Computed values

| Crystal | Symmetry | Case | Theory | Remark | Result | experiment |
|---|---|---|---|---|---|---|
| hexagonal Hf6GaP2 | P-62m | (10-10) face, 12.3 Å film | DFT-HSE06 | - | vacuum work function 3.71 eV | - |
| Cs2NaBiCl6 | Fm-3m | I substituting for Cl, 1 in 18 | DFT-HSE06 | - | calculated maximum bandgap in the neighbourhood of the Fermi energy 4.447 eV; calculated gap between the highest occupied and lowest unoccupied levels 4.447 eV | undoped Cs2NaBiCl6 (Fm-3m): optical gap = 3.42 eV (UV-vis absorption) |
| orthorhombic TiMo3 | Cmmm | - | r2SCAN+SOC | - | enthalpy of formation -0.06 eV atom⁻¹ | - |
| monoclinic Cs4PtO4 | C2/m | (010) face, 13.2 Å film | SG4 | - | vacuum work function 3.11 eV | - |
| Al2MnWO8 | Cmmm | - | DFT-r2SCAN | - | a-axis lattice constant 6.215 Å; lattice parameter b 6.473 Å; lattice parameter c 5.728 Å | - |
| monoclinic Ba5BiSbO2 | Cm | - | DFT-HSE06 | - | mass density 5.591 g/cm³; mean NN distance 2.744 Å; a-axis lattice constant 14.32 Å; lattice parameter b 5.604 Å; lattice parameter c 8.089 Å; angle between the a and c axes of the conventional cell 106.2 deg | - |
| TlGaF6 | R-3 | Zn substituting for Ga, 1 in 4 | r2SCAN+D3(BJ) | - | net spin magnetization integrated over the cell 1 μB; max. atomic spin moment ms 0.249 μB | - |
| monoclinic Nb4VC5 | C2/m | S at the C position (next to 4 Nb and 2 V), 1 in 15 | MACE-MPA-0 (machine-learned potential) | - | substitutional energy -0.24 eV | - |
| tetragonal Cs4RuO4 | I4/m | (100) face, 8.5 Å film | DFT-HSE06 | not the ground state | surface energy per unit area 0.29 J/m2 | - |
| rhombohedral HgGe2S2 | R-3m | - | PET-OMAD-S (machine-learned potential) | - | lowest zone-center optical phonon frequency (negative if imaginary) 19.24 cm^-1 | - |
| tetragonal ordered Hg0.5Zn0.5S | P-4m2 | Cl at the S position, 1 in 16 | PBEsol+U | - | calculated maximum bandgap in the neighbourhood of the Fermi energy 0.583 eV; calculated gap between the highest occupied and lowest unoccupied levels 0.000 eV | - |
| triclinic ordered In0.125Ga0.75Al0.125P | P1 | neutral Al-on-Ga antisite (site 5 of 6), 32-atom cell, from the pure elements | DFT-r2SCAN | - | defect formation energy -0.15 eV | - |
| orthorhombic Sr2CeO4 (distrontium cerate) | Pbam | Pb at the Sr position, 1 in 8 | DD-r2SCANH | - | calculated maximum bandgap in the neighbourhood of the Fermi energy 4.444 eV; calculated gap between the highest occupied and lowest unoccupied levels 4.444 eV | - |
| tetragonal Cd2OS | I-42d | (110) face, 7.7 Å film | DFT-HSE06 | - | mean NN distance 2.226 Å; slab thickness between the outermost nuclei 6.395 Å; min. internuclear distance 2.090 Å | - |
| tetragonal Tl2HgSnTe4 | I-42m | (100) face, 12.6 Å film | mBEEF | - | ionization potential (IP) 5.63 eV | - |
| WMo2O8 | P-3m1 | - | rev-vdW-DF2 | - | volume 15.6 Å³/atom | - |